[hybrid DFT (HSE06)] orthorhombic inverse perovskite Sr3SiO: computed least direct gap = 0.76 eV [experiment: optical gap = 0.84 eV (from a Tauc plot for a direct gap, at room temperature, by diffuse reflectance, on a pressed powder)]
[r²SCAN+rVV10] KS9 (#4): mean surface energy of the equilibrium shape = 0.15 J/m², share of the equilibrium shape on its main form of face = 30 %, flatness of the equilibrium shape = 1.09, elongation of the equilibrium shape = 1.11, formation energy of a 5 nm particle = -0.182 eV per atom
[DFT (r2SCAN)] CaScIr (#129): density = 6.59 g/cm³, energy above competing phases = 59 meV/atom, cohesive energy = 5.10 eV/atom, states at Fermi level = 0.33 per eV per atom
[DFT (r2SCAN)] Na2BaAl4Si4 (#139): surface energy of the lowest termination of the easiest face = 0.27 J/m², work function of the lowest termination of the easiest face = 2.29 eV
[G0W0@r²SCAN (with r²SCAN's spin-orbit coupling added)] Y2Te5O13 (#2): computed least direct gap by G0W0 with spin-orbit coupling = 4.92 eV, computed excess of the least direct gap over the band gap by G0W0 with spin-orbit coupling = 0.08 eV
[RPBE] Ta2WAu (001) (#129) (remark: on (001), next to Au and Ta): energy of H2's fragments side by side in RPBE = 0.33 eV
[DFT (r2SCAN)] nickel(II) telluride (NiTe) (#160), (11-20) surface plane, spin-paired calculation: work function = 4.72 eV
[r²SCAN+rVV10] RbScAl4CTeSe5 (Cm), (20-1) surface: surface energy = 0.74 J/m2
[DFT (r2SCAN)] CoZn3Ga (#166): magnetic moment = 0.00 μB/atom
[r²SCAN+D4] Y2O2(CO3) (C2/c): volume = 12.1 Å³/atom
[DFT (r2SCAN)] NaHf2Ta4Bi2 (#47): density = 11.78 g/cm³, energy above competing phases = 184 meV/atom, cohesive energy = 5.57 eV/atom, states at Fermi level = 0.85 per eV per atom
[DFT (r2SCAN)] CuBe3Zn2 (R-3m): magnetic moment = 0.00 μB/atom
[DFT (r2SCAN)] PbGe24Si11O72 (#1): formation energy = -2.08 eV/atom
[r²SCAN+rVV10] ordered Cs0.5Rb0.5S2 (#122): volume = 33.3 Å³/atom
[DFT (r2SCAN)] NaY2Se3 (#194): volume = 25.2 Å³/atom
[DFT (r2SCAN)] Pt4HgSn7 (P-43m): density = 11.15 g/cm³, energy above competing phases = 24 meV/atom, cohesive energy = 4.24 eV/atom, states at Fermi level = 0.33 per eV per atom